Calculated properties

RuAg [#123]; r2SCAN; mean density of states in a window of roughly ±0.2 eV centred on E_F 0.705 states/eV per atom; mean Fermi velocity ⟨v_F⟩ 5.155 10⁵ m/s; spin polarization around the Fermi energy 8.45 %
Hf₂ZrO₆ [#164]; PBEsol; ΔH_f -3.49 eV atom⁻¹
fcc Ti; EAM (force field); average volume per atom 17.9 Å³/atom; vs experimental value: Ti (P63/mmc): volume = 17.64 Å³/atom (diffraction)
YLuTa₂O₈ [#3]; MACE-MPA-0+D3(BJ) (machine-learned potential); frequency of the lowest Γ-point optical mode (negative values denote imaginary frequencies) 94.75 cm-1
Ti₈Si₅Ge₃ [#8]; LDA; mean density of states in a window of roughly ±0.4 eV centred on E_F 0.600 states/eV per atom
β-Si₃N₄; PBE+D3(BJ); electron effective mass 0.50 m_e; vs experimental value: Si3N4 (amorphous): electron mass = 0.5 m_e (film, approximate value)
CuGaS₂ [#194]; SevenNet-l3i5 (machine-learned potential); elastic stiffness c44 4.51 GPa; polycrystalline Poisson's ratio ν (Hill average) 0.381
Ce₃TiO₈ [#12]; MACE-MPA-0+D3(BJ) (machine-learned potential); ΔH_f -3.43 eV atom⁻¹
NaCd [#59], +2.4% uniaxial deformation along [100]; WC; average volume per atom 24.2 Å³/atom
Ta₂WCN₂ [#6], -1.2% (010) biaxial strain; PBE; mean density of states in a window of roughly ±0.2 eV centred on E_F 0.134 states/eV per atom; strain energy E_s 7.701 meV per atom; mean biaxial stress (tension positive) -8.473 GPa
Fe₂SbTe [#187]; r2SCAN; mean density of states in a window of roughly ±0.2 eV centred on E_F 0.889 states/eV per atom; mean Fermi velocity ⟨v_F⟩ 2.772 10⁵ m/s; spin polarization around the Fermi energy -36.12 %; largest single-site spin moment (m_max) 1.928 Bohr magnetons
Cd₃ZnF₈ [#65]; PBEsol; crystallographic density D_x 5.343 g cm⁻³; avg. NN distance r_NN 2.115 angstrom; lattice parameter a 7.102 angstrom; lattice parameter b 7.110 angstrom; unit cell dimension c 6.827 angstrom; mean distance d_avg of the 6 nearest atoms from the Cd site 2.235 angstrom